DFT results

Q: What does HSE06 give for monoclinic Cs2RbKCd4Sb4 in C2/m (at 4 GPa)?
A: The theoretical smallest valence-to-conduction band gap at the same k-point is 1.123 eV.

Task: estimate the PBEsol result for rhombohedral LiSc2NbO6 in R3.
Answer: theoretical smallest valence-to-conduction band gap at the same k-point 3.890 eV

Q: What does GW (G₀W₀@r2SCAN) give for HfTi7O16 in P1 (+1% uniaxial strain along [001])?
A: The theoretical smallest valence-to-conduction band gap at the same k-point is 3.900 eV.

Q: What does PBEsol+D3 give for triclinic C6H12N2O4 in P-1 (at 2 GPa)?
A: The theoretical smallest valence-to-conduction band gap at the same k-point is 3.118 eV.

Q: What does HSE06 give for tetragonal Tl2ZnF4 in I4/mmm?
A: The theoretical smallest valence-to-conduction band gap at the same k-point is 4.918 eV.

Task: estimate the WC result for orthorhombic TlSbF8 in Amm2 (remark: doubtful: it relaxed to a cell whose proportions differ from the given one's by over 8%).
Answer: theoretical smallest valence-to-conduction band gap at the same k-point 1.451 eV

Q: What does r²SCAN give for Cd5HgS3Te3 in Cm (-0.8% biaxial strain in the (001) plane)?
A: The theoretical smallest valence-to-conduction band gap at the same k-point is 0.632 eV.

Q: What does DD-RSH-CAM give for tetragonal VNbO5 in P4/nmm?
A: The theoretical smallest valence-to-conduction band gap at the same k-point is 4.213 eV and the median energy of optical transitions is 9.022 eV.

Task: estimate the DD-r2SCANH result for C5H4N2O2 in P21/m (at 2 GPa).
Answer: theoretical smallest valence-to-conduction band gap at the same k-point 5.923 eV

Q: What does B3LYP give for tetragonal carbon diselenide in P42/mnm?
A: The theoretical smallest valence-to-conduction band gap at the same k-point is 3.333 eV.

Task: estimate the r2SCAN+rVV10 result for trigonal PtSSe in P3m1 (-1.5% equibiaxial strain in (0001)).
Answer: theoretical smallest valence-to-conduction band gap at the same k-point 0.892 eV

Task: estimate the HSE06 result for monoclinic Zn3SnSi2O8 in C2/m.
Answer: theoretical smallest valence-to-conduction band gap at the same k-point 3.455 eV and median energy of optical transitions 10.05 eV

Task: estimate the PBEsol+D3(BJ) result for monoclinic indium(III) oxide in C2/m (at 5 GPa).
Answer: theoretical smallest valence-to-conduction band gap at the same k-point 0.799 eV
Experimentally, In2O3 (Ia-3) at ambient pressure has an optical gap of 3.7 eV.

Task: estimate the evGW@r2SCAN result for trigonal Mg2Be4Se3Te3 in P3m1 (at the lattice parameters of Cd2Be4Se3Te3).
Answer: theoretical smallest valence-to-conduction band gap at the same k-point 2.932 eV

Task: estimate the HSE06 result for WGeO4 in Pnna (-1% biaxial strain in the (001) plane).
Answer: theoretical smallest valence-to-conduction band gap at the same k-point 1.908 eV

Q: What does DD-r2SCANH give for rhombohedral cadmium metastannate in R-3c (+2% equibiaxial strain in (0001))?
A: The theoretical smallest valence-to-conduction band gap at the same k-point is 2.700 eV and the median energy of optical transitions is 9.956 eV.
Experimentally, unstrained CdSnO3 (Pnma) has a band gap of 3.0 eV (powder).